Simulation summary

zinc-blende AlP [F-43m] by PBEsol -> directionally averaged hole effective mass (harmonic mean) 0.345 m_0
alpha-MnTe [P63/mmc], -1.5% uniaxial strain along [0001] by r2SCAN -> largest on-site spin moment 4.241 Bohr magnetons; vs expt.: unstrained MnTe (hexagonal NiAs type, P63/mmc): ordered moment 4.8 μB (for Mn, neutron diffraction)
La2Rb3P3 [R-3m] by r2SCAN (remark: doubtful: the gap is so narrow that the bands may be crossed or inverted) -> theoretical energy band gap 0.1 eV
rock-salt HfC [Fm-3m] by optB88-vdW -> electronic DOS in a window of about ±0.2 eV centered on the Fermi energy 0.139 states/eV per atom, GH 187.3 GPa, Young's modulus (Voigt–Reuss–Hill average) 447.2 GPa, elastic constant C11 522.6 GPa, elastic constant C12 103.9 GPa, elastic constant C44 173.9 GPa; vs expt.: shear modulus 179 GPa (ceramic, 298 K, self-bonded sintered compact), Young's modulus 420 GPa (rocksalt, 298 K), C11 500 GPa (B1 NaCl, 298 K), C12 114 GPa (B1 NaCl, 298 K), C44 180 GPa (B1 NaCl, 298 K)
TiWGe [P-62m], at 6 GPa by r2SCAN -> lattice parameter a 6.973 angstrom, lattice constant c 3.262 angstrom, theoretical density 11.04 g/cm3, mean nearest-neighbor separation 2.573 angstrom, min. W–1NN distance 2.475 angstrom, maximum first-shell bond length around tungsten 2.587 angstrom
W5Ge3 [P63/mcm], biaxially strained by +0.5% in the (10-10) plane by PBEsol -> lattice constant c 5.170 angstrom, theoretical density 15.55 g/cm3, mean nearest-neighbor separation 2.552 angstrom, min. W–1NN distance 2.536 angstrom, maximum first-shell bond length around tungsten 3.228 angstrom, ε⊥ (normal to the (10-10) plane) -0.489 %
Sn2FeMn5 [Amm2], under uniaxial strain of -2% in the [010] direction by PBEsol -> lattice parameter a 4.234 angstrom, b 5.261 angstrom, lattice constant c 9.363 angstrom, theoretical density 9.042 g/cm3, mean nearest-neighbor separation 2.465 angstrom, min. Sn–1NN distance 2.637 angstrom
TiO2-II [Pbcn] by PBEsol+U -> theoretical energy band gap 2.9 eV; vs expt.: TiO2 (Pbcn): band gap 3.18 eV (powder, nanostructure, valence-loss EELS and UV-VIS diffuse reflectance)